At the MS1 level, monoclinic Au4Pd4PtBa3 (C2/m, no. 12) (1 + 1 superlattice) (remark: doubtful: it includes the strain energy of another functional's geometry) shows an enthalpy of formation of -0.60 eV atom⁻¹. According to SOGGA, TiRhCu4 (F-43m) has a calculated bandgap energy of 0.00 eV. At the PET-OMAD-S (machine-learned potential) level, β-AuTi3 (Pm-3n, no. 223) shows a volume of 16.0 Å³/atom. Experimentally, it has a volume of 16.54 Å³/atom (diffraction). According to LAK, orthorhombic Ni3V (Pmmn, no. 59) has an electronic DOS in a window of about ±0.4 eV centered on the Fermi energy of 0.813 states/eV per atom.